Crystal, Symmetry, System, Theory, Remark, Calculated band gap [eV], measured
ferroselite (iron diselenide), -, "(010) surface plane, slab thickness = 14.5 Å", DFT-HSE06, doubtful, 0.66, bulk FeSe2 (Pnnm): band gap = 0.9 eV
K2NiF6 (dipotassium hexafluoronickelate), Fm-3m, -, HSEsol, -, 4.28, -
SnCu, -, "film with its surfaces parallel to the (10-10) planes, slab thickness of about 7 Å", DFT-r2SCAN, -, 0.00, -
delafossite AgAlO2, R-3m, -, LAK, -, 2.17, "band gap = 3.2 eV (3-layer polytype, powder, diffuse reflectance)"
MoNi (101) surface, P4/mmm, slab thickness = 6.4 Å, DFT-PBEsol, -, 0.00, -
AlBN2, P3m1, "(11-20) surface, 4.3 Å film", PW91, -, 1.84, -
MoSeTe, P-3m1, "2D sheet, layer count 3", HSE06@PBE, -, 0.90, -
In2CS (11-20) surface, R3m, slab thickness = 7.7 Å, DFT-PBE, -, 0.56, -
HfZrS2Te2, -, 2D sheet, PBEsol0, -, 0.76, -
ferroelectric lithium metatantalate, -, -, HSE06@PBE, -, 5.58, band gap = 4.7 eV
cubic diamond (carbon), -, "(111) surface plane, hydrogen-terminated film, 4.1 Å thick", DFT-PBEsol, -, 3.09, "bulk C (diamond II, Fd-3m): band gap = 5.47 eV"
hexagonal FeTe, P63/mmc, "(10-10) surface, 3.6 Å film", DFT (LDA), -, 0.00, -
InAlS3, Cm, "sheet, 1 layer", revPBE+D3(BJ), -, 1.42, -
β-Ga2Se3, Cc, -, DFT-PBEsol, -, 1.04, "band gap = 1.98 eV (β, 300 K, indirect, optical absorption)"
defect chalcopyrite CdGa2Se4, I-4, -, DFT-r2SCAN, -, 1.95, "band gap = 2.47 eV (powder, 295 K, diffuse reflectance)"
Hg4ZnSe5, R3m, "(11-20) surface, 4.4 Å film", DFT-PBE, -, 1.26, -
alpha-lithium metaborate, -, -, DFT-PBEsol, -, 5.52, optical gap = 7.56 eV (vacuum-UV transmission cutoff)
CdZrCSe, P3m1, -, DFT-r2SCAN, -, 1.06, -
NbNO (110) surface, I41md, slab thickness = 5.6 Å, DFT-PBE, -, 1.91, NbNO (P21/c): band gap = 2.1 eV (film)
Li3Ag (110) surface, Fm-3m, slab thickness = 11.3 Å, DFT-PBEsol, -, 0.00, -
Si3As2P, -, 2D sheet, DFT-HSE06, -, 2.20, -
Ge7C (010) surface, Cm, slab thickness = 9.5 Å, PBE+D3, -, 0.00, -
Sb2S2BrI, Pmn21, "sheet, 1 layer", PBE0@PBE, "doubtful: the step to a band edge, which was taken from another method's bands, may not hold here", 3.26, -
Ga3Se2S, -, 2D sheet, PBE0@PBE, -, 3.45, -
Zr3SnO8, I-42m, -, PBE0, -, 6.27, -
In2Bi, P-6m2, -, DFT-PBEsol, -, 0.00, -
InGaSe3, R3m, "2D sheet, 1 monolayer", PBE+D3(BJ), -, 0.47, -
L10 NiCu (101) surface, -, slab thickness = 8.0 Å, DFT-PBE, -, 0.00, -
ZrTiO4 (zirconium titanate), P21, "(001) surface plane, slab thickness = 10.3 Å", DFT-HSE06, -, 3.88, "bulk ZrTiO4 (alloy, Pbcn): band gap = 3.65 eV (diffuse reflectance at room temperature)"
Fe2CoRh, Fm-3m, -, DFT-r2SCAN, -, 0.00, -
Sn2Si3C2Ge3, Cm, "(010) surface, 7.5 Å film", DFT (LDA), -, 0.00, -
Ge2Bi3SbTe8, Pm, "2D sheet, layer count 2", HSE06@PBE, -, 0.87, -